Q: What does PET-MAD-S 1.6 (machine-learned potential) give for HfTiN2 in R3m?
A: The E_f is -1.66 eV/atom.

Q: What does SCAN give for chlorargyrite (AgCl)?
A: The E_f is -0.59 eV/atom.
Experiment gives it a formation enthalpy of -30.4 kcal/mol (298 K).

Task: estimate the PBEsol result for WMoCSi in P3m1.
Answer: E_f -0.12 eV/atom

Task: estimate the PBE result for Ag₃Pd₂ in P-3m1.
Answer: E_f 0.13 eV/atom

Task: estimate the LAK result for layered NbLiO₂ (remark: doubtful: it includes the strain energy of another functional's geometry).
Answer: E_f -2.65 eV/atom

Q: What does r2SCAN give for TiPt2Al in P4mm?
A: The E_f is -0.93 eV/atom.

Task: estimate the LDA result for Pt2Al3 in P-3m1.
Answer: E_f -1.02 eV/atom
Experimentally, it has a formation enthalpy of -475 kJ/mol, or -0.9846 eV/atom (quoted from the de Boer and Pretorius compilations).

Q: What does MACE-MPA-0 (machine-learned potential) give for Cu₆RhPt in P-6m2?
A: The E_f is -0.04 eV/atom.